DFT results

Within r2SCAN+rVV10, ordered ZnSnSb1.5P0.5 (C2) is found to have a magnetic moment of 0.00 Bohr magnetons per atom.
Within G0W0 from r2SCAN, Ag2CdGeS2Se2 (C2) is found to have a calculated Eg^QP (G₀W₀) of 1.35 eV.
Within the study of adsorption in HSE06 (starting from r2SCAN+rVV10's structures), the (010) surface of LiBiO2 (Ibam) is found to have a CO adsorption energy (HSE06) of -0.03 eV.
A (301)-oriented surface of Ni2PZn (Pnma) (ISPIN = 1) was studied in DFT-r2SCAN, where its E_surf equals 1.42 J/m^2.
Within DFT-r2SCAN, a neutral vacancy on the O sublattice in O8Ta2Zn3 (C2/c) is found to have a change in net magnetic moment per vacancy of 0.00 μ_B.
Within r2SCAN+rVV10, Al9Co2 (P2_1/c) (ISPIN = 1) is found to have an atomic volume of 14.6 Å³/atom.
Within the study of a defect (r2SCAN+rVV10, against HSE06's band edges), an interstitial H atom in Se5Sn (C2/m) is found to have an energy of formation of the defect with the Fermi energy at the gap centre, in the growth limit that favours it of 0.82 eV.
GeO4Zr (I4_1/a) was studied in DD-r2SCANH with spin-orbit coupling, where its calculated Eg equals 6.68 eV.
Within DFT-HSE06, C27CoSi26 (F-43m) is found to have a calculated Eg of 0.00 eV.
Within r2SCAN, against HSE06's band edges, Pb on Sb's site in La3Sb5O12 (I-43m) is found to have a donor level below the CBM of 3.07 eV, an acceptor transition level relative to the valence band maximum of 1.24 eV and a deepest defect level measured from the nearest band edge of 1.24 eV.
In experiments on Pd2Sb (Cmc21), the density is 10.694 g/cm³ (naldrettite, calculated from X-ray cell). Pd2Sb (Cmc2_1) was studied in DFT-r2SCAN, where its density equals 10.53 g/cm^3, its energy relative to competing phases equals -2 meV per atom, its E_coh equals 4.03 eV/atom and its D(EF) equals 0.24 per eV per atom.
Within r2SCAN+rVV10, BiBrSe2Sn (C2/m) is found to have a B0 of 32 GPa.
Within DFT-r2SCAN, Au9Sn (C2/m) is found to have an atomic volume of 18.1 Å³/atom.
La8TiIr24Ga15 (Cmm2) was studied in DFT-r2SCAN, where its atomic volume equals 17.7 Å³/atom.
A (100)-oriented surface of ordered CuIn0.5Ga0.5Te2 (I-4) was studied in r2SCAN+rVV10, where its E_surf equals 0.70 J/m^2.
Ag7Cr8Hf8LiS32 (Fmm2) was studied in DFT-r2SCAN, where its site magnetic moment (max.) equals 2.79 μ_B, its saturation magnetization equals 0.00 T and its E(lowest non-FM order) − E(FM) equals -8 meV per magnetic atom.
half-Heusler TiPdSn (F-43m) was studied in DFT-r2SCAN, where its formation enthalpy equals -0.64 eV/atom.
Within r2SCAN+rVV10, the (100) surface of Gd3TlO (Pm-3m) is found to have an E_surf of 1.20 J/m^2.
FNTi (Pmmn) was studied in vdW-DF-cx, where its atomic volume equals 11.8 Å³/atom.
Within r2SCAN+rVV10, BiO4Sc (Cmmm) is found to have an atomic volume of 12.8 Å³/atom.
Experiment gives Bi2SeTe2 (R-3m) a band gap of 0.3 eV. tetradymite-type Bi2SeTe2 (R-3m) was studied in DFT-HSE06, where its calculated minimum direct band gap equals 0.50 eV and its calculated band gap with SOC equals 0.33 eV.
Within the study of a defect (r2SCAN, against HSE06's band edges), a C-for-Se substitution in Be2CdSe3 (Fdd2) is found to have an energy of formation of the defect with the Fermi energy at the gap centre, in the growth limit that favours it of 3.08 eV and a formation energy of the defect on its preferred site (Fermi level at midgap, most favourable chemical potentials) of 3.08 eV.
Within r2SCAN+rVV10, Ag3I6In (P2_1) is found to have an atomic volume of 37.2 Å³/atom.
Within DFT-r2SCAN, a (112)-oriented surface of Al2GaMn (I4/mmm) is found to have a F adsorption energy (r2SCAN) of -1.399 eV.
NbMo3B4 (Amm2) was studied in DFT-r2SCAN, where its modulus of rigidity equals 204 GPa and its Young's modulus (Y) equals 501 GPa.
Within r2SCAN+rVV10, AlBaGaTe4 (P4/nbm) is found to have an atomic volume of 34.9 Å³/atom.
Within r2SCAN+U, zircon-type CrO4Y is found to have a formation enthalpy of -2.79 eV/atom.
Within r2SCAN+rVV10, SeSn2Te2 (R-3m) is found to have a B0 of 34 GPa.
Experimentally, BaCO3 (Pnma) has a volume of 15.19 Å³/atom (diffraction). Within DFT-r2SCAN, BaCO3 (R3m) is found to have an atomic volume of 15.0 Å³/atom.
BiMnPd6 (P4/mmm) was studied in r2SCAN+rVV10 (remark: the magnetic order is undecided), where its magnetic moment equals 0.62 Bohr magnetons per atom.
Within DFT-r2SCAN, BaAg2CuV2O8 (P-1) is found to have a site magnetic moment (max.) of 0.68 μ_B, a saturation magnetization of 0.00 T and an E(lowest non-FM order) − E(FM) of -1 meV per magnetic atom.
Within r2SCAN+rVV10, a (102)-oriented surface of BiIn2Sb (I-42d) is found to have an E_surf of 0.49 J/m^2.